Computed values

compound, symmetry, case, theory, result, experimental value
rhombohedral Zr3SiS4, "R-3m, #166", -, r²SCAN, density 3.89 g/cm³; energy above competing phases 180 meV/atom; cohesive energy 5.69 eV/atom; states at Fermi level 0.11 per eV per atom, -
tetragonal Ta2W3Sn, "P4/nmm, #129", -, r²SCAN, formation energy 0.03 eV per atom, -
CsNaSiAs2, Fddd, (001) surface, r²SCAN, ionization energy 2.00 eV, -
orthorhombic V2W7N10, "Pmm2, #25", -, r²SCAN, bulk modulus 327 GPa, -
SnGe6Si, I-42m, -, r2SCAN+rVV10, shear modulus 52 GPa; Young's modulus 125 GPa, -
ilmenite-type calcium metaplumbate, -, -, r²SCAN, volume 14.5 Å³ per atom, -
(011)-oriented monoclinic TaW2Co2NiB3 surface, "P21/c, #14", without spin polarization, r²SCAN, surface energy 3.58 J/m², -
PrAgTe2, P-421m, -, r2SCAN+rVV10, volume 31.8 Å³ per atom, -
tetragonal BiIn3Te4, "I4/mmm, #139", -, r2SCAN+rVV10, shear modulus 14 GPa; Young's modulus 39 GPa, -
(001)-oriented triclinic NiNb3F18 surface, "P-1, #2", -, "HSE06, as a correction to r2SCAN+rVV10", ionisation energy by HSE06 11.84 eV; electron affinity by HSE06 at the most stable face 8.54 eV, -
rhombohedral RhAg12Au7Zn8, "R3m, #160", -, r²SCAN, bulk modulus 116 GPa, -
hexagonal K2O2 (dipotassium peroxide), "P-62m, #189", -, r²SCAN, volume 17.9 Å³ per atom, K2O2 (Cmce): volume = 19.10 Å³/atom (diffraction)